DFT results

* Fe2P (space group P-62m): optB86b-vdW single-crystal elastic constant C33 302 GPa, single-crystal elastic constant C44 107 GPa, single-crystal elastic constant C66 96.8 GPa
* La<sub>4</sub>InSbS<sub>9</sub> (space group P4<sub>1</sub>2<sub>1</sub>2, no. 92), on the r2SCAN structure: r2SCANh calculated band gap 3.26 eV; vs measured: optical gap 2.07 eV
* CoTiO3 (space group R-3): rev-vdW-DF2 (remark: the same as without the splitting, since it is a metal in rev-vdW-DF2) highest Γ-point phonon frequency including LO-TO splitting 645 1/cm
* perovskite barium metastannate, on the r2SCAN structure: r2SCAN with independent particles and HSE06's gap electronic dielectric constant 4.01; vs measured: electronic permittivity 3.39 (cubic perovskite, single crystal)
* LaRh (space group Cmcm, no. 63): DFT-r2SCAN V/N 23.7 Å³ per atom
* gray arsenic: MS2 single-crystal elastic constant C33 42.9 GPa, single-crystal elastic constant C44 55.8 GPa, single-crystal elastic constant C66 50.8 GPa; vs measured: C33 58.7 GPa (trigonal, single crystal, 298 K), C44 22.57 GPa (295 K, quoted from Pace et al.), C66 50 GPa (single crystal, ultrasonic pulse echo)
* ZrIrSn (space group P-62c, no. 190): revPBE+D3 cell length a 7.310 Å, c lattice constant 7.240 Å; vs measured: a = 7.321, c = 7.322 Å (single crystal, single-crystal X-ray diffraction)
* rubidium iron molybdate (RbFeMo<sub>2</sub>O<sub>8</sub>) (space group P-3m1, no. 164): optB86b-vdW V/N 17.3 Å³ per atom
* Mg48Si34O85(OH)62 (space group Pm): r2SCAN+D4 calculated band gap 5.16 eV
* 1T-zirconium disulphide: HSE06+D3 highest Γ-point phonon frequency including LO-TO splitting 370 1/cm
* Y<sub>5</sub>Pb<sub>3</sub> (space group P6<sub>3</sub>/mcm, no. 193): B3LYP cell length a 9.096 Å, c lattice constant 6.749 Å
* matlockite-type lanthanum oxide chloride: optB86b-vdW V/N 19.3 Å³ per atom; vs measured: volume 19.47 Å³/atom (293 K, diffraction)
* Sr3Cr2O8 (space group R-3m): revPBE cell length a 5.706 Å, c lattice constant 20.414 Å; vs measured: a = 5.572, c = 20.172 Å (trigonal R-3m, 300 K, powder XRD)
* tetragonal magnesium difluoride: DFT-r2SCAN E<sub>f</sub> -3.83 eV atom⁻¹; vs measured: formation enthalpy -1124 kJ/mol (298 K, fluorine bomb calorimetry)
* LB4 (Li<sub>2</sub>B<sub>4</sub>O<sub>7</sub>) (space group I4<sub>1</sub>cd, no. 110): HSEsol E<sub>f</sub> -2.59 eV atom⁻¹; vs measured: formation enthalpy -804 kcal/mol, or -2.68 eV/atom (298 K)
* Sr<sub>2</sub>(VO)<sub>3</sub>(SeO<sub>3</sub>)<sub>5</sub> (space group Pnma, no. 62): B3LYP μ<sub>spin</sub>(V) 0.70 μ_B